{"formula": "Mg4HgZnO6", "sg": "P-3m1", "xc": "DFT-LDA", "theoretical band gap [eV]": 1.29}
{"formula": "CaGa2S4", "sg": "Cccm", "xc": "DFT-LDA", "theoretical band gap [eV]": 2.47, "experiment": "CaGa2S4 (orthorhombic, Fddd): band gap = 4.2 eV"}
{"formula": "TaNbO₂Br₄I₂", "sg": "Cm, No. 8", "case": "uniaxially strained by +0.8% along [001]", "xc": "r2SCAN+D3(BJ)", "theoretical band gap [eV]": 1.16}
{"formula": "CsH₂N", "sg": "Cm, No. 8", "xc": "GGA-PBEsol", "theoretical band gap [eV]": 1.86}
{"formula": "Y₃AgGa₂", "sg": "P4/mmm, No. 123", "case": "in the unit cell of Sc₃AgGa₂", "xc": "rev-vdW-DF2", "theoretical band gap [eV]": 0.00}
{"formula": "Al₃NbO₇", "sg": "Cmcm, No. 63", "xc": "HSE", "theoretical band gap [eV]": 2.65}
{"formula": "Ti₂Nb₂SeS", "sg": "Imma, No. 74", "case": "under +2.25% shear between [010] and [001]", "xc": "HSE12s", "theoretical band gap [eV]": 0.00}
{"formula": "AuSn₂In", "sg": "I-4m2, No. 119", "xc": "LAK", "theoretical band gap [eV]": 0.00}
{"formula": "Ga₅P₄Sb", "sg": "Cm, No. 8", "xc": "HSEsol", "theoretical band gap [eV]": 1.41}
{"formula": "Hf₂NbN₃", "sg": "Immm, No. 71", "xc": "HSE", "theoretical band gap [eV]": 0.00}
{"formula": "ZrSn₂S₂Se₄", "sg": "P3m1, No. 156", "case": "+2.4% uniaxial deformation along [0001], cell otherwise fixed", "xc": "r²SCAN", "theoretical band gap [eV]": 0.83}
{"formula": "chalcopyrite lithium gallium ditelluride", "xc": "HSE06@PBE", "theoretical band gap [eV]": 2.39, "experiment": "band gap = 2.31 eV (chalcopyrite)"}
{"formula": "HgIn2TeSe3", "sg": "Cm", "xc": "HSE", "theoretical band gap [eV]": 1.21}
{"formula": "PbSi₄C₂Ge₃", "sg": "Imm2, No. 44", "xc": "HISS", "theoretical band gap [eV]": 0.00}
{"formula": "Li2CdSiSeSTe2", "sg": "Cm", "xc": "r²SCAN", "theoretical band gap [eV]": 1.26}
{"formula": "PdNb2S6", "sg": "C2/m", "xc": "optB86b-vdW", "theoretical band gap [eV]": 0.00}
{"formula": "SrCa₄Mg", "sg": "P4/mmm, No. 123", "xc": "HSE", "theoretical band gap [eV]": 0.00}
{"formula": "MgCd₃SeTe₃", "sg": "Pmm2, No. 25", "xc": "evGW0@r2SCAN", "theoretical band gap [eV]": 2.02}
{"formula": "KNaMg₂P₂", "sg": "P4mm, No. 99", "xc": "N12-SX", "theoretical band gap [eV]": 2.25}
{"formula": "BaSrAsBr", "sg": "R3m, No. 160", "xc": "vdW-DF", "theoretical band gap [eV]": 1.75}
{"formula": "PbMn₂O₆", "sg": "P-31m, No. 162", "xc": "r²SCAN", "remark": "not the ground state", "theoretical band gap [eV]": 0.65}
{"formula": "Zr₈AgAuIn₂", "sg": "C2/m, No. 12", "case": "(001) in-plane biaxial strain of +1%", "xc": "HISS+SOC", "theoretical band gap [eV]": 0.00}
{"formula": "Mg4CuGa", "sg": "I422", "case": "+3% biaxial strain in the (100) plane, other dimensions held", "xc": "HSE", "theoretical band gap [eV]": 0.00}
{"formula": "AuTlBr₄", "sg": "C2/m, No. 12", "case": "-2.25% equibiaxial strain in (010), other strain components zero", "xc": "r2SCAN+rVV10", "theoretical band gap [eV]": 0.71}
{"formula": "AuCuGa2Te4", "sg": "I-42m", "xc": "HISS", "theoretical band gap [eV]": 0.70}
{"formula": "hafnium disulphide (HfS₂)", "sg": "Fd-3m, No. 227", "xc": "rVV10", "theoretical band gap [eV]": 0.62, "experiment": "HfS2 (P-3m1): band gap = 2.06 eV (an indirect gap, at 20 K, by optical transmittance and thermoreflectance, on a single crystal)"}
{"formula": "Th₃Te₃H₃IBr₂", "sg": "Cm, No. 8", "xc": "r2SCAN+rVV10", "theoretical band gap [eV]": 2.22}
{"formula": "Pd₂GeO₆", "sg": "C2/m, No. 12", "xc": "HSE", "theoretical band gap [eV]": 2.84}
{"formula": "ZrNbSi₂Sb₂", "sg": "P4mm, No. 99", "xc": "r²SCAN", "theoretical band gap [eV]": 0.00}
{"formula": "Ag2CdGeS2Se2", "sg": "C2", "xc": "MS2", "theoretical band gap [eV]": 0.52}
{"formula": "H₃SBr", "sg": "R3m, No. 160", "case": "uniaxially strained by +1.5% along [1-100]", "xc": "HSE06+D3", "theoretical band gap [eV]": 5.67}
{"formula": "Cd₂GeSiAs₄", "sg": "I-42m, No. 121", "xc": "HSE", "theoretical band gap [eV]": 0.00}